{"compound": "Co1 Ni1 Si1", "space_group": "F-43m, no. 216", "method": "PET-OMat-S (machine-learned potential)", "remark": "without LO-TO splitting", "highest optical phonon frequency at Γ [1/cm]": 324}
{"compound": "Ga1 In1 P2", "space_group": "P3m1, no. 156", "method": "GGA-PBE", "remark": "without LO-TO splitting", "highest optical phonon frequency at Γ [1/cm]": 338, "lab value": "Ga1 In1 P2 (alloy, F-43m): highest zone-centre phonon 372 cm⁻¹ (infrared transmission)"}
{"compound": "elpasolite Cs2NaYBr6", "space_group": "Fm-3m, no. 225", "method": "PBE+SOC", "remark": "without LO-TO splitting", "highest optical phonon frequency at Γ [1/cm]": 187}
{"compound": "Hf4Nb", "space_group": "P-3m1", "method": "PET-OMat-S (machine-learned potential)", "remark": "without LO-TO splitting", "highest optical phonon frequency at Γ [1/cm]": 186}
{"compound": "InGa2Sb3", "space_group": "P3m1", "method": "DFT-LDA", "remark": "without LO-TO splitting", "highest optical phonon frequency at Γ [1/cm]": 219}
{"compound": "2H-ZnSe", "method": "PET-MAD-S 1.6 (machine-learned potential)", "remark": "without LO-TO splitting", "highest optical phonon frequency at Γ [1/cm]": 208, "lab value": "ZnSe (zinc blende, F-43m): highest zone-centre phonon 205 cm⁻¹ (powder, 300 K, Raman scattering)"}
{"compound": "B2 N1 P1", "space_group": "Cm, no. 8", "method": "PBE+D3", "remark": "without LO-TO splitting", "highest optical phonon frequency at Γ [1/cm]": 1071}
{"compound": "La1 N5 Y4", "space_group": "R-3m, no. 166", "method": "r2SCAN meta-GGA", "remark": "without LO-TO splitting", "highest optical phonon frequency at Γ [1/cm]": 555}
{"compound": "Ca1 Cd1 La4 Se8", "space_group": "I-4, no. 82", "method": "PET-OMat-S (machine-learned potential)", "remark": "without LO-TO splitting", "highest optical phonon frequency at Γ [1/cm]": 183}
{"compound": "Ni1 Pt2 Rh1", "space_group": "P3m1, no. 156", "method": "PET-OMat-S (machine-learned potential)", "remark": "without LO-TO splitting", "highest optical phonon frequency at Γ [1/cm]": 249}
{"compound": "GaAlAsSb", "space_group": "R3m", "system": "+1% uniaxial strain along [0001]", "method": "GGA-PBEsol", "remark": "without LO-TO splitting", "highest optical phonon frequency at Γ [1/cm]": 322}
{"compound": "O4 Sc1 Ta1", "space_group": "P2_1, no. 4", "method": "MACE-MPA-0 (machine-learned potential)", "remark": "without LO-TO splitting", "highest optical phonon frequency at Γ [1/cm]": 792}
{"compound": "Ge1 Si2", "space_group": "Imm2, no. 44", "system": "+0.8% (001) biaxial strain", "method": "r2SCAN meta-GGA", "remark": "without LO-TO splitting", "highest optical phonon frequency at Γ [1/cm]": 481}
{"compound": "Al2 B1 In3 N6", "space_group": "P31m, no. 157", "method": "PET-OMat-S (machine-learned potential)", "remark": "without LO-TO splitting", "highest optical phonon frequency at Γ [1/cm]": 898}
{"compound": "Cu3 Nb1 S4", "space_group": "P-43m, no. 215", "system": "in the Cu3VS4 lattice", "method": "GGA-PBEsol", "remark": "without LO-TO splitting", "highest optical phonon frequency at Γ [1/cm]": 436, "lab value": "unstrained Cu3 Nb1 S4 (P-43m): highest zone-centre phonon 440 cm⁻¹ (infrared reflectivity)"}
{"compound": "Ti2SiGe", "space_group": "P-6m2", "system": "-1.6% biaxial strain in the (0001) plane", "method": "r2SCAN meta-GGA", "remark": "without LO-TO splitting", "highest optical phonon frequency at Γ [1/cm]": 409}
{"compound": "C2 Mo1 Si1", "space_group": "P3m1, no. 156", "method": "GGA-PBEsol", "remark": "without LO-TO splitting", "highest optical phonon frequency at Γ [1/cm]": 777}
{"compound": "HfZrN2F2", "space_group": "P-4m2", "method": "GGA-PBEsol", "remark": "without LO-TO splitting", "highest optical phonon frequency at Γ [1/cm]": 656}
{"compound": "CuAu-ordered InGaSb2", "system": "+1.8% shear, axes [100] and [001]", "method": "MACE-MPA-0 (machine-learned potential)", "remark": "without LO-TO splitting", "highest optical phonon frequency at Γ [1/cm]": 193}
{"compound": "Sn9Si", "space_group": "R3m", "method": "PET-OMAD-S (machine-learned potential)", "remark": "without LO-TO splitting", "highest optical phonon frequency at Γ [1/cm]": 308}
{"compound": "Ba1 Ca1 Cl2 F2", "space_group": "P4mm, no. 99", "system": "under uniaxial strain of -0.8% in the [001] direction", "method": "DFT-LDA", "remark": "without LO-TO splitting", "highest optical phonon frequency at Γ [1/cm]": 323}
{"compound": "BaSrZr2O6", "space_group": "Amm2", "method": "rigid-ion Morse (force field)", "remark": "doubtful; without LO-TO splitting", "highest optical phonon frequency at Γ [1/cm]": 871}
{"compound": "PbSb2O6-type SrSb2O6", "space_group": "P-31m", "system": "+3% biaxial strain in the (0001) plane", "method": "GGA-PBE", "remark": "without LO-TO splitting", "highest optical phonon frequency at Γ [1/cm]": 610}
{"compound": "TaSi4C5", "space_group": "Imm2", "method": "PET-MAD-S 1.6 (machine-learned potential)", "remark": "without LO-TO splitting", "highest optical phonon frequency at Γ [1/cm]": 864}